Computed values

Q: What does PET-OMAD-S+D3(BJ) (machine-learned potential) give for MoSeTe in Cm?
A: The formation energy per atom is -0.46 eV/atom.

Q: What does PBE+D3(BJ) give for PAsO4 in Pnma?
A: The volume per atom is 12.8 A^3/atom.
When it is measured, the volume is 12.71 Å³/atom (diffraction).

Task: estimate the WC result for the (1 1 0) facet of chalcopyrite TlCuSe₂ (8.3 Å thick).
Answer: ionisation energy 5.08 eV

Task: estimate the PBE+D3(BJ) result for a 2D slab of Hg₃AsSe₄I in P6₃mc (2-layer-thick film).
Answer: nearest-neighbor distance averaged over all atoms 2.579 Å, thickness between the outermost atoms 8.531 Å and mean interlayer spacing ⟨d⟩ 5.028 Å

Task: estimate the SevenNet-l3i5 (machine-learned potential) result for BiNbLi₂O₆ in R3̄ (remark: without LO-TO splitting).
Answer: maximum zone-center phonon frequency (no LO-TO splitting) 724 cm⁻¹

Task: estimate the LAK result for a substitutional Cl impurity at the S site (ClS) in manganous sulfide in R3̄m (1 in every 14 substituted) (remark: doubtful).
Answer: net spin magnetisation per cell 0.000 Bohr magnetons and largest local spin magnetic moment μ_spin 4.271 Bohr magnetons

Task: estimate the WC result for the (111) surface of fluorite-type CoSi2 in Fm-3m (18.4 Å film) (remark: doubtful: it includes the strain energy of another functional's geometry).
Answer: surface energy σ 1.70 J/m²

Task: estimate the PW91 result for a substitutional Co impurity at the Cr site (CoCr) (next to 12 Cr and 2 P) in Cr₃P in I4̄ (doped with 4.17% cobalt).
Answer: electronic density of states near the Fermi level (within about 0.4 eV) 1.028 states/eV per atom

Task: estimate the PBE+D3(BJ) result for La substituting for Ca in cotunnite-type CaH2 in Pnma (1 in 8) (remark: doubtful: it includes the strain energy of another functional's geometry).
Answer: substitution energy 1.01 eV

Task: estimate the rev-vdW-DF2 result for a 2D slab of WNbS₂Te₂ in Cm (2-layer-thick film) (remark: doubtful).
Answer: vacuum work function 5.00 eV

Q: What does DFT-PBEsol give for a substitutional As impurity at the P site (AsP) in zirconium ruthenium phosphide in Pnma (doped with 12.5% arsenic)?
A: The electronic density of states near the Fermi level (within about 0.4 eV) is 0.553 states/eV per atom.

Task: estimate the DFT-PBEsol result for the (0 0 1) facet of WPbS₄ in I4₁/a (7.8 Å thick).
Answer: ionisation energy 6.04 eV

Task: estimate the PET-OMat-S+D3(BJ) (machine-learned potential) result for a 2D slab of beta-gallium monosulfide in P6₃/mmc (3-layer-thick film).
Answer: energy of cleavage 0.30 J/m²

Task: estimate the DFT-PBEsol result for the (1 0 0) facet of CuCsO in Cmcm (11.8 Å thick).
Answer: nearest-neighbor distance averaged over all atoms 2.182 Å, separation of the film's two opposite outermost atomic planes 8.943 Å and closest atom–atom distance 1.818 Å

Task: estimate the DFT-PBE result for a neutral vacant Si site (VSi) (4-fold site) in Si₂GeN₄ in Imma (28-atom simulation cell).
Answer: average outward relaxation of the first-neighbor shell around the defect 0.309 Å and maximum change in position of a host atom 0.440 Å

Task: estimate the DFT-r2SCAN result for a neutral vacant O site (VO) (next to 1 Al and 2 Ta) in alumotantite (aluminum orthotantalate) (48-atom simulation cell).
Answer: average outward relaxation of the first-neighbor shell around the defect -0.008 Å and maximum change in position of a host atom 0.076 Å

Task: estimate the DFT (LDA) result for the (010) surface of AgCuO2 in C2/m (4.2 Å film).
Answer: electronic density of states near the Fermi level (within about 0.2 eV) 1.145 states/eV per atom

Q: What does DFT-PBEsol give for C54 TiSi2 in Fddd?
A: The volume per atom is 13.8 A^3/atom.
When TiSi2 (Fddd) is measured, the volume is 14.14 Å³/atom (diffraction).

Task: estimate the DFT-HSE06 result for a substitutional Cd impurity at the Al site (CdAl) in a sheet of magnesium aluminium hydride (1 in every 8 substituted) (remark: doubtful).
Answer: theoretical largest energy gap near the Fermi level 2.783 eV and net spin magnetisation per cell 1 Bohr magnetons

Task: estimate the WC result for the (0 1 0) facet of beta-TaNO (7.6 Å thick).
Answer: ionisation energy 3.30 eV

Task: estimate the r2SCAN+D3(BJ) result for a sheet of Sn2S3Se in Cm (4 layers) (remark: doubtful).
Answer: ionisation energy 6.17 eV

Task: estimate the DFT (LDA) result for a 2D slab of plumbous bromide in Cmce (2-layer-thick film).
Answer: ionisation energy 7.10 eV

Task: estimate the WC result for the (0 1 0) facet of ZnHgCdTe₃ in Imm2 (6.7 Å thick).
Answer: ionisation energy 5.08 eV

Q: What does DFT-PBEsol give for the (101̄0) facet of ordered W₀.₅Mo₀.₅Ge in P3̄m1 (5.4 Å thick)?
A: The vacuum work function is 4.84 eV.